With PBE0@PBE, we obtain for Ruddlesden-Popper barium orthostannate (space group I4/mmm, #139) (under an applied pressure of 4.5 GPa) a computed lowest direct band-gap energy E_dir of 5.838 eV.
With DFT-PBEsol, we obtain for MoSiAs (space group P4/nmm, #129) a density of electronic states g(E) within roughly 0.2 eV on either side of the Fermi level of 0.570 states/eV per atom, a Hill shear modulus of 89.78 GPa, an aggregate Young's modulus Y (VRH) of 230.4 GPa, a single-crystal elastic constant C11 of 249.3 GPa, a single-crystal elastic constant C12 of 153.7 GPa and a single-crystal elastic constant C13 of 120.0 GPa.
With DFT-r2SCAN, we obtain for W2TaC3 (space group P-6m2, #187) a volume of 10.7 Å3/atom.
With DFT (LDA), we obtain for NaNCO (space group R3m, #160) an average electron effective mass of 0.61 m_0.
Calculations on Ta2HfC3 (space group I4/mmm) with DFT-PBEsol yield a B0 of 312 GPa.
Calculations on antifluorite lithium selenide (uniaxial [111] strain of +2%) with DFT-PBEsol yield a lowest Γ-point phonon frequency excluding acoustic modes (imaginary reported as negative) of 264.5 1/cm, a lattice thermal conductivity at 300 K, averaged over x, y and z of 9.314 W/m-K, a κL perpendicular to c at 300 K of 9.340 W/m-K, a phonon thermal conductivity along the c-axis at 300 K of 9.260 W/m-K and a lattice thermal conductivity (κxx + κyy + κzz)/3 at 300 K with one isotope per element of 10.03 W/m-K.
Calculations on WSiC2 (space group P-4m2, #115) with rSCAN (remark: doubtful: it includes the strain energy of another functional's geometry) yield an E_f of 0.43 eV per atom.
Calculations on rock-salt niobium carbide (space group Fm-3m, #225) with DFT-r2SCAN yield a volume of 11.3 Å3/atom. Measurements on it find a volume of 11.16 Å³/atom (diffraction).
Calculations on Ta3TiC4 (space group I4/mmm, #139) with DFT-r2SCAN yield a density of electronic states g(E) within roughly 0.2 eV on either side of the Fermi level of 0.293 states/eV per atom.
Calculations on Cs3LiF4 (space group Pm-3m, #221) with PET-OMAD-S (machine-learned potential) yield a Hill shear modulus of 12.69 GPa, an aggregate Young's modulus Y (VRH) of 32.71 GPa, a frequency of the highest optical mode at Γ in the computed cell of 200.2 1/cm, a νH of 0.289, an aggregate compressional wave velocity VP of 3.192 km s⁻¹ and a polycrystalline transverse sound velocity of 1.739 km s⁻¹.
With DFT-PBEsol, we obtain for sphalerite zinc selenide (biaxially strained by +2.4% in the (001) plane) (remark: without LO-TO splitting) a highest-frequency Γ mode without LO–TO splitting of 203 1/cm. Experiment gives unstrained ZnSe (zincblende, F-43m) a highest zone-centre phonon of 207 cm⁻¹ (Raman scattering).
With PBE+D4, we obtain for antifluorite rubidium sulfide (space group Fm-3m, #225) an average electron effective mass of 0.34 m_0.
With DFT-PBEsol, we obtain for B2 YAu (space group Pm-3m) a density of electronic states g(E) within roughly 0.2 eV on either side of the Fermi level of 0.607 states/eV per atom, an average band velocity magnitude at EF of 6.030 10⁵ m/s, an intraband plasma frequency ωp (isotropic average) of 5.374 eV and a directionally averaged resistivity–mean free path product of 11.81 10⁻¹⁶ Ω m².
With PBEsol+U, we obtain for MgZnO2 (space group P-6m2, #187) (biaxially strained by -2% in the (0001) plane) a computed band-gap energy of 2.36 eV. Measurements on Mg0.5Zn0.5O (alloy) find a band gap of 4.5 eV (film).
With DFT-PBEsol, we obtain for A15 trivanadium silicide a ρ of 5.977 g cm⁻³, a nearest-neighbor distance averaged over all atoms of 2.393 angstrom, a unit-cell parameter a of 4.650 angstrom and a mean distance d_avg of the 12 nearest atoms from the Si site of 2.599 angstrom. As measured, V3Si (Pm-3n) has a density of 5.7 g/cm³ (A15) and a = 4.71 Å (A15, Cr3Si type).
With DFT-PBEsol, we obtain for B2 cobalt aluminide a density of electronic states g(E) within roughly 0.2 eV on either side of the Fermi level of 0.402 states/eV per atom, an average band velocity magnitude at EF of 2.944 10⁵ m/s, an intraband plasma frequency ωp (isotropic average) of 4.030 eV and a directionally averaged resistivity–mean free path product of 17.00 10⁻¹⁶ Ω m².